Computed values

MgNbPd$_{6}$ (P4/mmm, #123), point defect Mo$_{\mathrm{Nb}}$, 1 in 4
functional: PBEsol
substitution energy: 1.6 eV

L12 NbRh$_{3}$, point defect Pd$_{\mathrm{Nb}}$, 12.5% Pd
functional: SCAN+rVV10
density of states within about 0.4 eV of the Fermi level: 0.750 states/eV per atom

NiPtBi$_{2}$ (P-3m1, #164)
functional: PBEsol
volume: 21 Å³ per atom

LaPdSb$_{2}$(100) slab (P4/nmm, #129), 4.5 Å film
functional: PBEsol
mean distance to the nearest neighbour: 2.765 Å
distance between the film's outermost nuclei: 3.353 Å
shortest distance between two atoms: 2.643 Å

MnB$_{4}$ (Pnnm, #58)
functional: PBEsol+DMFT
largest lasting moment of a d shell in the paramagnet: 0.430 μB
largest instantaneous moment of a d shell: 1.787 μB
mass enhancement of the quasiparticles: 1.845

Cs$_{2}$CaCl$_{2}$IBr (Cmcm, #63)
functional: AM05
hole mass (harmonic mean over directions): 1.481 m_e

Sc$_{2}$TiNbGe$_{2}$(001) slab (P-4m2, #115), 7.3 Å film
functional: HSE06
remark: doubtful: it includes the strain energy of another functional's geometry
surface energy: 1.0 J/m²

RhAuCuZn(110) slab (F-43m, #216), 10.6 Å film
functional: r2SCAN
density of states within about 0.2 eV of the Fermi level: 0.349 states/eV per atom

Ni2SnSb (P-6m2), neutral Sn vacancy, 32-atom cell
functional: r2SCAN
mean outward shift of the defect site's first shell of neighbours: 0.045 Å
largest shift of a host atom: 0.075 Å

WNi$_{3}$Zn$_{2}$(110) slab (P4/mmm, #123), 7.5 Å film
functional: r2SCAN
density of states within about 0.2 eV of the Fermi level: 0.655 states/eV per atom

MoP(110) slab (I4$_{1}$md, #109), 6.8 Å film
functional: PBEsol
computed band gap: 0.0 eV
experiment: bulk MoP (P-6m2): band gap 0 eV (a metal, no gap)

Mg$_{3}$Hf$_{3}$Zr(0001) slab (P6$_{3}$/m, #176), 4.9 Å film
functional: HSE06
density of states within about 0.2 eV of the Fermi level: 0.901 states/eV per atom

Zn$_{6}$S$_{5}$Se (C2, #5), point defect Se$_{\mathrm{S}}^{×}$ (site 3 of 3), 36-atom cell
functional: TASK
computed widest gap near the Fermi level: 3.516 eV
computed gap between filled and empty levels: 3.516 eV

Mg$_{2}$YNi(001) slab (Cmcm, #63), 12.3 Å film
functional: SevenNet-l3i5 (machine-learned potential)
surface energy: 0.8 J/m²

Mo$_{4}$Ni$_{3}$ (P6/mmm, #191)
functional: PBEsol
bulk modulus: 271 GPa

Ga$_{2}$SiSe (I-42d, #122)
functional: PET-OMAD-S (machine-learned potential)
volume: 23 Å³ per atom

NaIn$_{2}$GaF$_{6}$ (Fm-3m, #225), point defect Pb$_{\mathrm{Ga}}$, 1 in 4
functional: r2SCAN
substitution energy: 2.6 eV

HgBiAs (P3m1), (11-20) surface, 8.2 Å film
functional: LDA
remark: doubtful: it includes the strain energy of another functional's geometry
surface energy: 0.4 J/m²

Ti$_{2}$WMoC$_{3}$ (P1, #1), point defect Nb$_{\mathrm{Mo}}$, 1 in 4
functional: HSE06
density of states within about 0.4 eV of the Fermi level: 0.284 states/eV per atom

SrIn$_{2}$I$_{4}$(110) slab (C2/m, #12), 13.3 Å film
functional: r2SCAN+D4
computed smallest direct gap: 2.914 eV

Mn2Ag2AsS6 (C2/m)
functional: HSE06
remark: not the ground state
computed band gap: 0.0 eV

Zr$_{3}$PTe$_{14}$ (P1, #1), close pair
functional: HSE06+D3(BJ)
computed gap between filled and empty levels: 0.000 eV

NbW$_{2}$Mo$_{3}$Co$_{7}$ (R3m, #160)
functional: r2SCAN
lattice constant a: 4.764 Å
lattice constant c: 25.76 Å

K$_{2}$Ag$_{2}$ZrS$_{4}$ (C2, #5), point defect Zr$_{\mathrm{Ag}}^{×}$ (site 1 of 2), 36-atom cell
functional: r2SCAN
net spin moment of the cell: 0.999 μB
largest spin moment on one atom: 0.230 μB

MnCoPt6 (P4/mmm), Ga substituting for Co, 1 in 4
functional: PBEsol
remark: not the ground state
density of states within about 0.4 eV of the Fermi level: 1.040 states/eV per atom
spin polarisation near the Fermi level: -15.64 %
largest spin moment on one atom: 3.744 μB

SrInP (P3m1, #156), point defect V$_{\mathrm{P}}^{×}$, 27-atom cell
functional: r2SCAN+rVV10
remark: doubtful
net spin moment of the cell: 0.244 μB
largest spin moment on one atom: 0.011 μB

TiCl$_{2}$ (R3m, #160), free-standing 2D crystal, 4 layers
functional: rVV10
remark: doubtful
electron affinity: 3.7 eV

ZrWCoSi$_{2}$ (I-4m2, #119)
functional: PBEsol
elastic constant C13: 155.6 GPa
elastic constant C33: 300.6 GPa
elastic constant C44: 48.26 GPa
largest spin moment on one atom: 0.875 μB
Poisson's ratio (Hill average): 0.373
longitudinal speed of sound in a polycrystal: 5.500 km/s

Pt$_{3}$Cu$_{2}$Al$_{3}$ (P4mm, #99)
functional: optB88-vdW
density of states within about 0.4 eV of the Fermi level: 0.367 states/eV per atom

TaNi8 (I4/mmm), Fe substituting for Ni (next to 11 Ni and 1 Ta), 1 in 24
functional: r2SCAN
substitution energy: -0.1 eV

Rh$_{6}$Ni$_{5}$Pt$_{3}$ (Amm2, #38)
functional: PBEsol
density: 13.81 g/cm³
mean distance to the nearest neighbour: 2.596 Å
lattice constant a: 3.742 Å
lattice constant b: 3.718 Å
lattice constant c: 25.85 Å
mean distance from Ni to its 12 nearest neighbours: 2.615 Å

ScMnRh$_{2}$(110) slab (Fm-3m, #225), 4.4 Å film
functional: r2SCAN
surface energy: 1.8 J/m²